{"formula": "monoclinic MoTe2", "case": "at 300 K", "xc": "r²SCAN+rVV10", "remark": "metallic, and in good metals electrons carry most of the heat; the lattice part leaves out scattering by electrons, so may be too high", "lattice contribution to the thermal conductivity parallel to a [W/m-K]": 13, "κ_L along b [W/m-K]": 9.5, "κ_L,c [W/m-K]": 0.90, "lab value": "MoTe2 (P63/mmc): thermal conductivity = 19 W/(m K) (single crystal, in the basal plane, 300 K, beam-offset TDTR), thermal conductivity = 2.5 W/(m K) (single crystal, along c, 300 K, TDTR)"}
{"formula": "orthorhombic YCuO3", "sg": "No. 57", "xc": "r²SCAN", "remark": "without LO-TO splitting", "highest-frequency Γ mode without LO–TO splitting [1/cm]": 711}
{"formula": "monoclinic Hf2TeS6", "sg": "No. 12", "xc": "HSE", "clamped-ion dielectric permittivity ε(∞)": 8.46, "optical refractive index": 2.91, "Δn": 1.111, "below-bandgap Fresnel reflectance": 0.239, "electronic polarizability α_e [Å³ per formula unit]": 36.2}
{"formula": "double perovskite Sr2CoTeO6", "case": "at 600 K", "xc": "r²SCAN+U", "lattice contribution to the thermal conductivity parallel to a [W/m-K]": 1.6, "κ_L along b [W/m-K]": 1.6, "κ_L,c [W/m-K]": 1.6}